Simulation summary

At the r2SCAN+D4 level, a neutral N vacancy (site 2 of 2) in Al6N5P [P31m] (36-atom cell, from the pure elements) (remark: doubtful: it includes the strain energy of another functional's geometry) shows a formation energy of 5.89 eV. At the CAM-B3LYP level, TlMo2O2Cl7 [P-1] shows a computed gap between filled and empty levels of 5.637 eV and a largest spin moment on one atom of 0.879 μB. At the optPBE-vdW level, the (10-10) surface of Ti2NbRu6Al3 [P-3m1] (3.7 Å film) shows a density of states within about 0.2 eV of the Fermi level of 1.024 states/eV per atom. At the vdW-DF-C09 level, Zr4Mn (100) [I4/m] (thickness t = 11.7 Å) shows a density of states within about 0.2 eV of the Fermi level of 1.090 states/eV per atom. At the PET-MAD-S 1.6 (machine-learned potential) level, the neutral silver vacancy (V_Ag) (next to 3 Ag and 9 Au) in PdAu7Ag4 [P-1] (relative to the pure elements, supercell of 24 atoms) shows a formation energy of 0.71 eV. According to TM, TaPd3 (001) [P2_1/m] (thickness t = 9.0 Å) has a density of states within about 0.2 eV of the Fermi level of 0.721 states/eV per atom. At the OFR2 level, a lead dopant on a silver site (Pb_Ag) in PtAg [Pmmn] (1 out of 16) shows a density of states within about 0.4 eV of the Fermi level of 0.450 states/eV per atom. At the r2SCAN level, ScAlTaNbO8 [Cm] shows a volume of 12.8 Å³ per atom. According to LDA, BaZrN2 (100) [P4/nmm] (thickness t = 6.2 Å) has a computed smallest direct gap of 1.092 eV. When bulk BaZrN2 (P4/nmm) is measured, the smallest direct gap is 1.99 eV (298 K, diffuse reflectance). At the SCAN level, neutral interstitial titanium (Ti_i) in Ti4P3 [I-43d] (28-atom supercell, P-rich conditions) (remark: doubtful: it includes the strain energy of another functional's geometry) shows a formation energy of 6.31 eV. According to PBEsol, TaNb3V2C3 [P3m1] has a density of states within about 0.4 eV of the Fermi level of 0.554 states/eV per atom. At the HSE06 level, neutral interstitial zinc (Zn_i) in Pd3ZnO6 [Cmmm] (relative to the pure elements, supercell of 40 atoms) (remark: doubtful: it includes the strain energy of another functional's geometry) shows a formation energy of 1.60 eV. At the PBEsol level, InGa2AlN2P2 [P1] (remark: doubtful: it relaxed to a cell whose proportions differ from the given one's by over 8%) shows a density of states within about 0.4 eV of the Fermi level of 0.073 states/eV per atom and an energy of mixing from In3AlN2P2 and Ga3AlN2P2 in the Cm structure of 39.55 meV/atom. At the PBEsol level, BaBiCuS3 [Cmcm] shows a median energy of the optical transitions of 4.075 eV. At the HSE06 level, the neutral nitrogen vacancy (V_N) in Hf6Al2N [Fm-3m] (36-atom supercell) shows a density of states within about 0.4 eV of the Fermi level of 0.605 states/eV per atom. According to r2SCAN, Ti4TaAl5 (110) [P4/mmm] (thickness t = 7.9 Å) has a work function of 4.11 eV. According to HSE06, an aluminum dopant on a phosphorus site (Al_P) (site 3 of 4) in black ZnP2 (1 out of 16) has a computed widest gap near the Fermi level of 0.423 eV and a computed gap between filled and empty levels of 0.423 eV. In the lab, undoped ZnP2 (beta, monoclinic, P21/c) shows a band gap of 1.6 eV (exciton optical spectroscopy). At the r2SCAN level, CaAl2Te4 (100) [I422] (thickness t = 16.0 Å) shows a surface energy of 0.15 J/m². According to HSE12s, Fr3CsH4O4 [P1] (remark: doubtful: it includes the strain energy of another functional's geometry) has an energy of mixing from FrHO and CsHO in the Cmc21 structure of 0.780 meV/atom. According to r2SCAN, Sn2SiN4 [Imma] has a volume of 11.5 Å³ per atom. According to r2SCAN, a neutral iodine-on-magnesium antisite defect (I_Mg) in Li2MgI4 [Cmmm] (42-atom supercell) has a computed widest gap near the Fermi level of 2.665 eV and a computed gap between filled and empty levels of 0.762 eV. According to SevenNet-l3i5 (machine-learned potential), Zn2AlGa3Se4S4 [P222] has a volume of 23.0 Å³ per atom. According to HSE12, the (010) surface of NaHgSe [C2/m] (13.4 Å film) has an electron affinity of 2.71 eV. At the PBEsol+D3(BJ) level, a (10-10)-oriented slab of CaSn2 (approximately 12 Å thick) shows a computed band gap of 0.00 eV.